Computed values

DFT (r2SCAN) run on rhombohedral BaHfAs2 [R-3m] finished: lattice parameter a = 4.081 Å, unit cell dimension c = 22.14 Å, density ρ = 7.264 g/cm³, average nearest-neighbour interatomic distance = 2.889 Å
rev-vdW-DF2 run on trigonal NbSn2S2Se4 [P3m1] (remark: doubtful: it includes the strain energy of another functional's geometry) finished: formation energy from the elements = -0.53 eV/atom
DFT (PBEsol) run on tetragonal MgSc2Au [P4/mmm] finished: elastic Debye temperature θ_D = 290.5 K
hybrid DFT (HSE06) run on monoclinic Sc3CoCu2 [P2/m] finished: net spin moment = 0.01 Bohr magnetons per atom
MACE-MPA-0+D3(BJ) (machine-learned potential) run on stannite CuMn2InSe4 finished: frequency of the lowest Γ-point optical mode (negative values denote imaginary frequencies) = 45.06 cm^-1
DFT (r2SCAN) run on Bi2Te3-type In2Te3 [R-3m], +1.2% [0001] uniaxial strain finished: electronic density of states near the Fermi level (within about 0.2 eV) = 0.247 states/eV per atom
DFT (LDA) run on InAl2P2Bi [Cm] (remark: doubtful: it includes the strain energy of another functional's geometry) finished: formation energy from the elements = -0.25 eV/atom
MACE-MPA-0 (machine-learned potential) run on monoclinic Sr2Bi2O2S3 [C2/m] finished: average volume per atom = 23.6 Å³ per atom
WC run on tetragonal ordered Mg0.5Zn0.5O [I41/amd], -0.75% (001) biaxial strain finished: elastic strain energy = 1.025 meV per atom, average in-plane stress (tensile positive) = -2.386 GPa
vdW-DF2 run on monoclinic Ge2BiSbTe5 [Cm] finished: reciprocal of the direction-averaged inverse hole effective mass = 0.281 m₀
hybrid DFT (HSE06) run on tetragonal Mg2AuGaSe4 [I-42m], at a pressure of 8 GPa finished: computed bandgap energy = 2.30 eV
DFT (LDA) run on cubic TiCu2Zn [Fm-3m] finished: computed bandgap energy = 0.00 eV
MACE-MPA-0 (machine-learned potential) run on rhombohedral ScNbP2 [R3m] (remark: without LO-TO splitting) finished: maximum zone-center phonon frequency (no LO-TO splitting) = 302 cm^-1
PBEsol+DMFT run on rhombohedral NiCoS2 [R-3m] finished: maximum long-time d-shell magnetic moment in the paramagnetic phase = 1.013 μB, largest instantaneous d-electron local moment = 1.253 μB
DFT (r2SCAN) run on monoclinic ordered AlP0.5Sb0.5 [Cm], at the lattice parameters of Ga2PSb finished: computed E_g^dir = 1.181 eV
HISS run on tetragonal Cs2GeCl5Br [I4mm] finished: single-crystal elastic constant C13 = 6.73 GPa, single-crystal elastic constant C33 = 14.23 GPa, single-crystal elastic constant C44 = 6.10 GPa, Poisson's ratio (Voigt–Reuss–Hill average) = 0.268, polycrystalline P-wave velocity = 2.216 km s⁻¹, S-wave velocity of the polycrystalline material = 1.247 km s⁻¹
DFT (r2SCAN) run on cubic Cs2KIrBr6 [Fm-3m] finished: formation energy from the elements = -1.50 eV/atom
r2SCAN+D3(BJ) run on trigonal TeBiI [P3m1] finished: frequency of the lowest Γ-point optical mode (negative values denote imaginary frequencies) = 60.60 cm^-1, lattice thermal conductivity perpendicular to the c axis at 300 K = 3.016 W/m-K [measured: thermal conductivity = 0.86 W/(m K) (in the basal plane, 295 K, less the electrons' part)]
DFT (PBEsol) run on cubic Nb2MoRu [Fm-3m] finished: single-crystal elastic constant C44 = 86.15 GPa, Poisson's ratio (Voigt–Reuss–Hill average) = 0.308, polycrystalline P-wave velocity = 6.273 km s⁻¹, S-wave velocity of the polycrystalline material = 3.305 km s⁻¹, elastic Debye temperature θ_D = 438.2 K
PET-OMAD-S (machine-learned potential) run on alpha-MgH2 finished: G_H = 28.68 GPa, Hill Young's modulus E_H = 72.98 GPa, single-crystal elastic constant C11 = 68.14 GPa, single-crystal elastic constant C12 = 47.52 GPa, single-crystal elastic constant C13 = 33.28 GPa, single-crystal elastic constant C33 = 124.4 GPa
MACE-MPA-0 (machine-learned potential) run on monoclinic TiCr5 [C2/m], -2.4% (010) biaxial strain finished: average volume per atom = 12.1 Å³ per atom
DFT (LDA) run on LaCo2B2 [I4/mmm] finished: electronic density of states near the Fermi level (within about 0.2 eV) = 0.422 states/eV per atom
SevenNet-0 (machine-learned potential) run on trigonal Nb2CuCS2 [P3m1], at a pressure of 2.5 GPa (remark: without LO-TO splitting) finished: maximum zone-center phonon frequency (no LO-TO splitting) = 444 cm^-1
N12 run on orthorhombic ordered Ta1.5Nb2.5Au [Amm2], at a pressure of 8 GPa finished: average volume per atom = 16.8 Å³ per atom